Computed values

We ran r²SCAN+D4 on inyoite (CaB3O3(OH)5·4H2O) and found that its E_form is -1.66 eV per atom. When stannite Cu2ZnGeSe4 (space group I-42m) is calculated with r²SCANh, the theoretical smallest direct gap is 0.75 eV. Measurements on Cu2ZnGeSe4 (I-4) find a band gap of 1.38 eV (powder, diffuse reflectance). We ran AM05 on monoclinic WAl4 (space group Cm, no. 8) and found that its E_form is -0.12 eV per atom. When L12 YPt3 (space group Pm-3m, no. 221) is calculated with revTPSS, the cell volume per atom is 16.8 Å³ per atom. Experimentally, it has a volume of 16.93 Å³/atom (diffraction). We ran optB86b-vdW on cubic Cu3N (space group Pm-3m, no. 221) and found that its cell volume per atom is 13.8 Å³ per atom. In experiments on Cu3N (Pm-3m), the volume is 13.87 Å³/atom (diffraction). We ran PBE0 on CaTa4O11 (space group P6322) and found that its cell volume per atom is 12.8 Å³ per atom. In the lab, CaTa4O11 (P6322) shows a volume of 12.84 Å³/atom (diffraction). When BaSnS2 (space group P21/c) is calculated with revPBE, the a-axis lattice constant is 6.276 Å, the lattice constant b is 12.833 Å, the lattice parameter c is 6.399 Å and the β is 93.26 deg. Experimentally, it has a = 6.092, b = 12.162, c = 6.246 Å (monoclinic, P21/c setting, powder XRD, on the paper's own axes). We ran vdW-DF3-opt2 on Heusler Ni2ZrAl and found that its site-resolved spin magnetic moment of Ni is 0.00 μB.